Calculations on Zn4ZrP2As2 (P4/mmm) with SevenNet-l3i5 (machine-learned potential) yield a volume of 20 Å³/atom. Calculations on Al2GaB3N6 (P3m1) with r2SCAN yield a hole mass (harmonic mean over directions) of 0.708 m_e. Calculations on a two-dimensional structure of Sb4S3Se3 (+2% in-plane biaxial strain) with PBEsol yield an energy relative to the unstrained cell of 3.024 meV/atom and a mean in-plane stress, positive in tension of 0.342 N/m. With PBEsol, we obtain for rock-salt AlN a volume of 8 Å³/atom. Experiment gives AlN (P63mc) a volume of 10.43 Å³/atom (diffraction). Calculations on GaAuLi2 (F-43m) (at 10 GPa) with LDA yield a volume of 13 Å³/atom. Measurements on GaAuLi2 (F-43m) at ambient pressure find a volume of 14.81 Å³/atom (diffraction). With PBE, we obtain for In2HfZrSi2 (P-3m1) (at 4 GPa) a volume of 19 Å³/atom. With HSE06, we obtain for cubic TiSrO3 (+4.5% (001) biaxial strain) a calculated band gap of 3.1 eV. As measured, unstrained TiSrO3 (Pm-3m) has a band gap of 3.2 eV (298 K). With MEAM (force field), we obtain for Pt2Mo-type VNi2 (Immm) (remark: doubtful: it relaxed to a cell whose proportions differ from the given one's by over 8%) a volume of 12 Å³/atom. In the lab, VNi2 (Immm) shows a volume of 11.57 Å³/atom (diffraction). Calculations on bcc Ti with SevenNet-0 (machine-learned potential) (remark: doubtful: the cell is unstable against strain in DFT) yield a bulk modulus of 93 GPa. Experiment gives it a bulk modulus of 89.6 GPa (β, adiabatic, just above the transformation temperature to the β-phase). With MACE-MPA-0 (machine-learned potential), we obtain for VTiSi2 (Pmm2) (-1.2% (010) biaxial strain) a volume of 14 Å³/atom. With HSE06, we obtain for YbH2 (Pnma) (+2% uniaxial strain along [100], other dimensions held) (remark: 4f levels left out) a calculated smallest direct gap of 5.083 eV. With MEAM (force field), we obtain for Ni3Pd4 (R-3m) (+3% (0001) biaxial strain, out-of-plane dimension fixed) an energy relative to the unstrained cell of 29.28 meV/atom and a mean in-plane stress, positive in tension of 10.63 GPa. Calculations on NiCo2FeB4 (Pm) (uniaxial strain ε = -1% along [010]) with PBEsol yield a calculated band gap of 0.0 eV. Calculations on Si2Sb2O (I4/mmm) with PBE yield a volume of 27 Å³/atom. Calculations on Mg2Co3Ni3C2 (Pmmm) with PBEsol yield an energy of formation of -0.1 eV/atom. Calculations on FeBi2AlO6 (R3) (at 20 GPa) with PBEsol yield a lattice constant a of 5.251 Å, a lattice constant c of 12.42 Å, a density of 10.03 g/cm³, a mean distance to the nearest neighbour of 1.947 Å and a mean distance from the Al site to its 6 nearest neighbours of 1.849 Å. Calculations on O3-CrNaO2 (uniaxial strain ε = -3% along [1-100]) with PBE+U (remark: not the ground state) yield a net moment of 0.8 μB/atom. Calculations on α-TeO2 (P4_12_12) (uniaxial strain ε = -2.4% along [110]) with PBE yield a hole mass (harmonic mean over directions) of 1.887 m_e. Calculations on GeWO5 (I4mm) with PBE yield a lattice constant a of 5.104 Å, a lattice constant c of 8.895 Å, a density of 4.823 g/cm³, a mean distance to the nearest neighbour of 1.823 Å, a shortest distance from O to its first shell of neighbours of 1.808 Å and a longest distance from O to its first shell of neighbours of 1.870 Å. Calculations on GeO2 (I-4m2) (+2% (100) biaxial strain) with HSE06@PBE yield a calculated smallest direct gap of 5.178 eV. As measured, unstrained GeO2 (rutile, P42/mnm) has a band gap of 4.68 eV. Calculations on TaSi5C6 (P3m1) (-2.4% (11-20) biaxial strain) with r2SCAN (remark: doubtful) yield an energy relative to the unstrained cell of 21.92 meV/atom. Calculations on Fe (Fm-3m) (+4.5% (110) biaxial strain) with PBEsol yield a mean Fermi velocity of 3.466 10⁵ m/s, a spin polarisation near the Fermi level of 19.15 % and a largest spin moment on one atom of 1.122 μB. Measurements on unstrained Fe (γ, Fm-3m) find an ordered moment of 0.7 μB (for Fe, neutron diffraction). Calculations on Al6Co2B4O17 (Cm) with PBE+U yield an energy of formation of -3.0 eV/atom. With optB88-vdW, we obtain for SrMg2 (Fd-3m) (remark: doubtful: it includes the strain energy of another functional's geometry) an energy of formation of -0.1 eV/atom. As measured, SrMg2 (P63/mmc) has a formation enthalpy of -21.4 kJ/mol. With PBE, we obtain for TaAg2KS4 (I-42m) (remark: doubtful) a hole mass (harmonic mean over directions) of 0.863 m_e. With PBE, we obtain for a two-dimensional structure of GaP an ionization energy of 5.3 eV. Calculations on PbAl2TiO6 (I-42m) with GW (G₀W₀@PBE) (remark: doubtful: the step to a band edge, which was taken from another method's bands, may not hold here) yield a calculated band gap of 2.3 eV. With PBE, we obtain for Ni2GeSi (Pmm2) (+1.6% uniaxial strain along [100]) a calculated band gap of 0.0 eV. With PW91, we obtain for B2 CoAl (Pm-3m) a volume of 12 Å³/atom. Calculations on Cu3Ni2 (C2/m) (-3% (001) biaxial strain) with EAM (force field) yield an energy relative to the unstrained cell of 15.98 meV/atom and a mean in-plane stress, positive in tension of -7.731 GPa. With rev-vdW-DF2, we obtain for HfSnNa2O4 (Cm) a volume of 16 Å³/atom. With PBEsol, we obtain for TaZrC2 (P4/mmm) a volume of 12 Å³/atom.